At the HSE06 level, SrLaScO4 in Cmcm shows a calculated E_gap of 3.21 eV.
According to HSE06, BaMgAs2O7 in P-1 has a calculated E_gap of 5.29 eV.
According to r2SCAN, ScNb2Zn2 in I4/mmm has a calculated E_gap of 0.00 eV.
At the GW (G0W0@r2SCAN) level, sodium hexafluorotitanate in P321 shows a calculated E_gap of 9.82 eV.
According to HSE06, KNbMoO6 in R3m has a calculated E_gap of 3.22 eV.
At the HSE06 level, Na2PtBr4 in I4/m shows a calculated E_gap of 2.91 eV.
At the r2SCAN level, HgHfF6 in I4/m shows a calculated E_gap of 4.39 eV.
According to HSE06, AlHSe in P3m1 has a calculated E_gap of 3.98 eV.
At the HSE06 level, Sr2Cu2HfS5 in C2/m shows a calculated E_gap of 1.06 eV.
At the HSE06 with spin-orbit coupling level, KAg3Se2 in C2/m shows a calculated E_gap of 0.75 eV. As measured, it has a band gap of 1.0 eV (powder, UV-vis spectroscopy).
According to r2SCAN, Ag2CuPSe4 in Pmn21 has a calculated E_gap of 0.70 eV.
At the r2SCAN+D4 level, HgU2O7 in R3m shows a calculated E_gap of 1.99 eV.
At the HSE06 level, Cs2BeTiO4 in Imm2 shows a calculated E_gap of 5.49 eV.
At the r2SCAN+D4 level, Lu2CI2 in R-3m shows a calculated E_gap of 0.70 eV.
At the r2SCAN level, CeNiZn in P-62m shows a calculated E_gap of 0.00 eV.
At the HSE06 level, BP in R3m shows a calculated E_gap of 1.99 eV. In experiments on BP (zinc blende, F-43m), the band gap is 2.0 eV.
At the r2SCAN level, Zn2GaO2(BO3) in Pbam shows a calculated E_gap of 3.18 eV.
At the HSE06 level, Na2CrSe2 in Ibam shows a calculated E_gap of 1.85 eV.
At the HSE06 level, Cs2AuSbCl6 in Fm-3m shows a calculated E_gap of 0.91 eV.
According to HSE06, hydrogen peroxide in P41212 has a calculated E_gap of 7.31 eV.
According to r2SCAN+U, HgCo2O4 in P21/m has a calculated E_gap of 1.82 eV.
According to HSE06, V2MoO8 in Cm has a calculated E_gap of 2.35 eV.
According to an optimally tuned hybrid with spin-orbit coupling, NaCdO(OH) in Cmcm has a calculated E_gap of 2.27 eV.
At the HSE06 level, KNaP2O6 in P1 shows a calculated E_gap of 7.03 eV.
At the HSE06 level, Ca2O(OH)2 in R-3m shows a calculated E_gap of 5.89 eV.
At the HSE06 level, cesium tetrabromomercurate in Pnma shows a calculated E_gap of 3.52 eV.
At the HSE06 level, Sr4As2O in I4/mmm shows a calculated E_gap of 1.83 eV.
At the HSE06 level, TlAgSe in Pnma shows a calculated E_gap of 1.07 eV.
According to HSE06, TlGe3TeI5 in Pm has a calculated E_gap of 1.82 eV.
According to HSE06, sodium thiosulfate in Cm has a calculated E_gap of 5.66 eV.
At the r2SCAN level, KVMoO6 in P-1 shows a calculated E_gap of 2.85 eV.
According to HSE06, HgPtSeS in Cm has a calculated E_gap of 2.27 eV.